Within DFT (PBEsol), Ti2NiAu (P4mm) (-2.4% biaxial strain in the (100) plane) (remark: without LO-TO splitting) is found to have a highest phonon wavenumber at q = 0 (without LO–TO splitting) of 309 cm-1.

Pd5Mo (Cmmm) was studied in MACE-MPA-0 (machine-learned potential), where its E_f equals -0.07 eV/atom.

NiCu3 (Pm-3m) was studied in WC, where its DOS near EF (about ±0.2 eV) equals 0.590 states/eV per atom and its average Fermi velocity equals 4.438 10⁵ m/s.

AuAsO4 (I-4) was studied in PET-MAD-S 1.6 (machine-learned potential), where its cell volume per atom equals 13.5 Å³ per atom.

Within DFT (r2SCAN), TaVC2 (R-3m) (at the lattice parameters of HfTaC2) is found to have a DOS near EF (about ±0.2 eV) of 0.496 states/eV per atom, an average Fermi velocity of 4.103 10⁵ m/s, an intraband plasma frequency ωp (isotropic average) of 4.659 eV, an ab-plane unscreened plasma frequency of 5.006 eV, a Drude plasma energy ħω_p along the c axis of 3.875 eV and a ⟨ρλ⟩ (orientational average) of 10.58 10⁻¹⁶ Ω m².

AuBa2As (Fm-3m) was studied in DFT (PBEsol), where its E_f equals -0.93 eV/atom.

Within DFT (PBEsol), calcite CaCO3 (remark: without LO-TO splitting) is found to have a highest phonon wavenumber at q = 0 (without LO–TO splitting) of 1432 cm-1. Experiment gives CaCO3 (calcite, R-3c) a highest zone-centre phonon of 1440 cm⁻¹ (powder, film, micro-Raman).

Ca3As2P (P-62m) ([0001] axis strained uniaxially by +1.5%) was studied in DFT (r2SCAN), where its a equals 7.759 angstrom, its lattice parameter c equals 5.936 angstrom, its mass density equals 3.231 g/cm^3, its average distance from each atom to its closest neighbor equals 2.710 angstrom, its shortest As–neighbor distance in the first coordination shell equals 2.548 angstrom and its maximum first-shell bond length around arsenic equals 2.548 angstrom.

AlLuLa2S6 (R3) was studied in optB88-vdW, where its cell volume per atom equals 22.9 Å³ per atom.

Within r²SCAN+SOC, TiCuZnAl (F-43m) is found to have an E_f of -0.23 eV/atom.

Within DFT (LDA), CsInS2 (I4/mcm) is found to have a calculated minimum direct band gap of 1.968 eV.

ordered Ge0.125Si0.875 (I-42m) ((001)-plane biaxial strain: +3%) was studied in DFT (r2SCAN), where its total energy per atom referenced to zero strain equals 19.42 meV atom⁻¹ and its ⟨σ∥⟩ (tension positive) equals 4.924 GPa.

Within MACE-MPA-0 (machine-learned potential), AlHg2CuTe4 (I-42m) (remark: without LO-TO splitting) is found to have a highest phonon wavenumber at q = 0 (without LO–TO splitting) of 253 cm-1.

GaAlB2As4 (Amm2) was studied in DFT (LDA), where its hole conductivity effective mass (directional harmonic mean) equals 0.184 mₑ, its isotropic shear modulus μ (Hill approximation) equals 66.36 GPa, its Young's modulus E in the Hill approximation equals 163.7 GPa, its Poisson's ratio from the Hill-averaged bulk and shear moduli equals 0.233 and its calculated Vickers hardness (empirical relation) equals 10.02 GPa.

Within DFT (PBEsol), AlSc2LuN4 (R3m) is found to have a bulk modulus B0 of 212 GPa.

Nb3Ta (Fm-3m) was studied in SOGGA, where its cell volume per atom equals 17.4 Å³ per atom.